[PBE+D3(BJ)] MoWS3Se [P3m1]: mass density = 7.019 g/cm3, nearest-neighbor distance averaged over all atoms = 2.425 Å, lattice constant a = 3.181 Å, lattice parameter c = 12.28 Å, average Mo-site bond length (6 nearest neighbors) = 2.457 Å
[MACE-MPA-0 (machine-learned potential)] TiFeTe [F-43m]: modulus of rigidity (Hill average) = 58.24 GPa, Young's modulus (Voigt–Reuss–Hill average) = 158.2 GPa, C11 = 283.0 GPa, C12 = 137.9 GPa, C44 = 50.27 GPa, Poisson's ratio (Voigt–Reuss–Hill average) = 0.358
[DFT-PBEsol] rock-salt gallium(III) nitride [Fm-3m, cubic] (remark: without LO-TO splitting): highest phonon wavenumber at q = 0 (without LO–TO splitting) = 242 cm⁻¹; vs lab value: GaN (F-43m): highest zone-centre phonon = 552 cm⁻¹
[DFT-PBEsol] TaSbO5 [Pm], -4.5% biaxial strain in the (001) plane: static dielectric constant ε0 = 14.7
[DFT-HSE06] AuAgO [F-43m, cubic]: calculated VBM–CBM gap = 0.00 eV
[MACE-MPA-0 (machine-learned potential)] ZrNb3O8 [Cmmm, orthorhombic]: modulus of rigidity (Hill average) = 73.48 GPa, Young's modulus (Voigt–Reuss–Hill average) = 198.0 GPa, Poisson's ratio (Voigt–Reuss–Hill average) = 0.347, polycrystalline longitudinal elastic wave velocity vl = 7.556 km s⁻¹, polycrystalline shear wave velocity = 3.654 km s⁻¹, θD^el = 526.6 K
[DFT-PBEsol] NiAl2 [I4/mmm, tetragonal]: lattice constant a = 3.143 Å, lattice parameter c = 7.982 Å, mass density = 4.746 g/cm3, nearest-neighbor distance averaged over all atoms = 2.528 Å, shortest Al–neighbor distance in the first coordination shell = 2.515 Å, longest Al–neighbour distance in the first coordination sphere = 2.733 Å
[MACE-MPA-0 (machine-learned potential)] hcp yttrium: lowest zone-centre optic mode frequency (negative when imaginary) = 89.83 cm⁻¹
[DFT-PBE] Ca4CTeI2 [C2/m]: V/N = 30.1 Å^3/atom
[rev-vdW-DF2] Sn5C4Ge [R3m, rhombohedral]: ΔHf = 0.76 eV per atom
[HSE06@PBE] defect chalcopyrite cadmium gallium telluride: calculated VBM–CBM gap = 1.76 eV
[GW (G0W0 from PBEsol)] Mg2SnGeO6 [R3, rhombohedral]: calculated VBM–CBM gap = 4.88 eV
[DFT-PBEsol] Rb2TeCl3Br3 [R3m, rhombohedral]: mass density = 3.728 g/cm3, nearest-neighbor distance averaged over all atoms = 2.844 Å, lattice constant a = 7.428 Å, lattice parameter c = 18.03 Å, average Rb-site bond length (12 nearest neighbors) = 3.703 Å
[MACE-MPA-0 (machine-learned potential)] VH [Fm-3m], on the lattice of NiH (remark: without LO-TO splitting): highest phonon wavenumber at q = 0 (without LO–TO splitting) = 1405 cm⁻¹
[mBJ] Cd5S3SeTe [Imm2, orthorhombic]: calculated minimum vertical band gap = 1.685 eV
[revTPSS] Ti2NiSi [I-4m2, tetragonal]: calculated VBM–CBM gap = 0.00 eV